Formula & Symmetry & Method & Result & measured \\
\hline
Ca₃NiSn₄ & Pmmn, no. 59 & DFT (r2SCAN) & color coordinate L* 75; a* 0.00; CIELAB yellow-blue coordinate b* -2; C* (CIELAB color) 2 & - \\
Tl₂EuCl₈ & P2/c, no. 13 & r2SCAN+rVV10 & net spin moment 0.00 Bohr magnetons per atom & - \\
LaAg₃Si₂ & C2/m, no. 12 & DFT (r2SCAN) & EFG Vzz (La) 0.88 ×10²¹ V/m²; La quadrupolar asymmetry parameter ηQ 0.02; La quadrupolar coupling magnitude 4.38 MHz; position of the highest-frequency peak in the lanthanum NQR spectrum 0.939 MHz & - \\
MgFeCl₅ & C2/c, no. 15 & hybrid DFT (HSE06) & calculated Eg^dir 3.01 eV & - \\
LaSnF5 & C2/c & DFT (r2SCAN) & m* of holes at 16° from the normal to (100) 1.4 m₀; hole effective mass at 16° from the c axis 2.5 m₀; effective mass of holes in the b direction 4.3 m₀ & - \\
Lu₃NbO₇ & P-1, no. 2 & hybrid DFT (HSE06) & calculated Eg^dir 4.33 eV; calculated E_gap with SO coupling 4.29 eV; calculated min. direct gap (incl. SOC) 4.31 eV & Lu3NbO7 (alloy, Fm-3m): band gap 3.8 eV (absorption edge in optical transmission) \\
Ni₂CuAl & Cmmm, no. 65 & DFT (r2SCAN) & mean atoms-in-molecules (AIM) basin volume for Ni 14.0 Å3; mean atoms-in-molecules (AIM) basin volume for Cu 11.4 Å3; mean atoms-in-molecules (AIM) basin volume for Al 5.7 Å3 & - \\
SrAg2ZnF8 & P-1 & DFT (r2SCAN) & EFG Vzz (Zn) 4.17 ×10²¹ V/m²; Zn quadrupolar asymmetry parameter ηQ 0.86; Zn quadrupolar coupling magnitude 12.3 MHz; position of the highest-frequency peak in the zinc NQR spectrum 3.33 MHz & - \\
Ni₂Pd₄Zn & C2/m, no. 12 & DFT (r2SCAN) & formation energy from the elements -0.14 eV atom⁻¹ & - \\
Na2Li2MoO4 & P-1 & r2SCAN+U & mean net atomic charge of Na from Bader analysis 0.86 e; mean net atomic charge of Li from Bader analysis 0.88 e; mean net atomic charge of Mo from Bader analysis 2.25 e; mean net atomic charge of O from Bader analysis -1.43 e & - \\
C13H15FN2O3 & P-1 & r2SCAN+rVV10 shifted to the HSE06 gap & absorption threshold for vertical transitions at α = 1 μm⁻¹ 3.50 eV; calculated absorption onset energy minus bandgap 0.04 eV; absorption threshold for vertical transitions at α = 10 μm⁻¹ 3.74 eV; absorption coefficient at 589 nm from direct transitions 0.00 per μm; ideal solar cell efficiency for a 0.5 μm thick absorber with direct absorption only 1.2 % & - \\
K₂Zn₃RhF₁₂ & C2/m, no. 12 & DFT (r2SCAN) & magnetisation μ0M 0.039 T; spin polarization P at the Fermi energy -65 % & - \\